| compound | symmetry | case | method | remark | result | measured |
|---|---|---|---|---|---|---|
| Pb2SbBr | P3m1 | on the lattice of Pb2SbI | GGA-PBE | - | frequency of the lowest Γ-point optical mode (negative values denote imaginary frequencies) 29.49 1/cm | - |
| hexagonal W6CdSnSe6 | P-6, hexagonal | - | PET-OMat-S (machine-learned potential) | without LO-TO splitting | highest phonon wavenumber at q = 0 (without LO–TO splitting) 231 1/cm | - |
| trigonal ordered SnS1.5Se0.5 | P3m1, trigonal | - | PBE+D3(BJ) | - | calculated electronic band gap 0.61 eV | - |
| HfWNbN3 | Imm2 | - | SCAN | - | DOS within ~0.2 eV of E_F 0.341 states/eV per atom | - |
| tetragonal Ta4N5 | I4/m, tetragonal | - | PET-OMAD-S (machine-learned potential) | - | atomic volume 11.0 Å3/atom | - |
| delta-AuSn | P63/mmc, hexagonal | [11-20] axis strained uniaxially by -1% | r²SCAN | - | DOS within ~0.2 eV of E_F 0.311 states/eV per atom; mean carrier speed at the Fermi energy 11.88 10⁵ m/s; elastic strain energy 0.059 meV atom⁻¹; uniaxial stress (tension positive) -0.232 GPa | - |
| tetragonal ZnCu2WO4 | P4/mmm, tetragonal | - | r²SCAN | - | DOS within ~0.2 eV of E_F 0.493 states/eV per atom | - |
| Mo4SSe7 | Pm | +3% biaxial strain in the (001) plane | GFN1-xTB (tight binding) | doubtful: it relaxed to a cell whose proportions differ from the given one's by over 8% | calculated minimum direct band gap 0.833 eV | - |
| hexagonal ordered Ge1.5Sn1.5N4 | P-6, hexagonal | - | GGA-PBEsol | doubtful | directionally averaged hole effective mass (harmonic mean) 1.779 m_e | - |
| rhombohedral ordered Ga0.5Al0.5Sb | R3m, rhombohedral | - | GGA-PBE | - | Debye characteristic temperature from elastic data 263.5 K | - |
| fcc Ag | - | - | GGA-PBEsol | - | DOS within ~0.2 eV of E_F 0.263 states/eV per atom; mean carrier speed at the Fermi energy 14.18 10⁵ m/s; Hill-averaged shear modulus G_H 35.07 GPa; Hill-averaged Young's modulus 95.83 GPa; single-crystal elastic constant C12 107.0 GPa; single-crystal elastic constant C44 53.44 GPa | shear modulus 28 GPa (fcc), Young's modulus 83 GPa (fcc), C12 89.4 GPa (single crystal), C44 46.1 GPa |
| orthorhombic YTaO4 | Cmmm, orthorhombic | 7.5 GPa | PBE0 | - | calculated electronic band gap 5.02 eV | YTaO4 (P2/c): optical gap 5.1 eV (at an unstated temperature, from absorption and luminescence, on a powder) |
| orthorhombic SrCaZr2O6 | Cmmm, orthorhombic | - | GGA-PBE | - | atomic volume 13.8 Å3/atom | - |
| orthorhombic ZrSi3O8 | Cmmm, orthorhombic | lattice parameters set to GeSi3O8 values | r²SCAN+D3(BJ)-ATM | - | calculated minimum direct band gap 3.812 eV | - |
| InAl3As4 | P-43m | - | GGA-PBE | - | atomic volume 24.9 Å3/atom | - |
| InCl3 | - | isolated sheet | rSCAN | - | calculated electronic band gap 4.54 eV | - |
| orthorhombic ordered Hf0.5Zr0.5O2 | Pmmn, orthorhombic | [100] axis strained uniaxially by -1.6% | GGA-PBEsol | - | calculated electronic band gap 4.15 eV | - |
| chalcopyrite CuAlSe2 | - | - | GGA-PBE | without LO-TO splitting | highest phonon wavenumber at q = 0 (without LO–TO splitting) 349 1/cm | - |
| rhombohedral InSb3S6 | R3m, rhombohedral | - | PBE+D3(BJ) | - | ΔH_f -0.43 eV atom⁻¹ | - |
| trigonal BaAl2Si2O8 | P-3, trigonal | - | HSE06@PBE | - | calculated minimum direct band gap 6.897 eV | - |
| β-MoSi2 | - | - | HSE | - | calculated minimum direct band gap 1.140 eV | - |
| tetragonal Co4Ti4Si7 | I4/mmm, tetragonal | - | GGA-PBE | - | calculated gap between occupied and unoccupied bands at the sampled k-points (may overestimate the band gap, reported as 0 below 0.1 eV) 0.00 eV | - |
| monoclinic HfZrSn2Se8 | C2, monoclinic | (010) biaxial strain, ε = -1% | PET-MAD-S 1.6+D3(BJ) (machine-learned potential) | - | atomic volume 31.0 Å3/atom | - |
| monoclinic InGa3Al2N6 | Cm, monoclinic | [010] axis strained uniaxially by +2% | RPBE | - | CBM effective mass 0.20 m_e | - |
| tetragonal W8Cr2Re5 | P42/mnm, tetragonal | - | GGA-PBE | - | largest local spin magnetic moment μ_spin 1.340 μ_B | - |
| trigonal GeSi2C2Sn | P3m1, trigonal | - | GGA-PBEsol | - | DOS within ~0.2 eV of E_F 0.131 states/eV per atom | - |
| 2H-ZnS | - | - | GGA-PBEsol | doubtful | ΔH_f -0.81 eV atom⁻¹ | ZnS (phase not stated): formation enthalpy -206 kJ/mol (298 K) |
| tetragonal CsLaAu4O8 | I-4, tetragonal | - | PBE+D3 | doubtful | directionally averaged hole effective mass (harmonic mean) 4.133 m_e | - |
| Zr2Nb3C2N3 | I4mm | - | RPBE | - | DOS within ~0.2 eV of E_F 0.375 states/eV per atom | - |
| trigonal GaAl2As3 | P3m1, trigonal | - | GGA-PBEsol | without LO-TO splitting | highest phonon wavenumber at q = 0 (without LO–TO splitting) 379 1/cm | - |
| hexagonal ScB5N6 | P-6m2, hexagonal | lattice parameters set to AlB5N6 values | optB88-vdW | - | DOS within ~0.4 eV of E_F 0.091 states/eV per atom | - |
| olivine-type LiMnAsO4 | - | - | GGA-PBE | not the ground state | atomic volume 12.0 Å3/atom | - |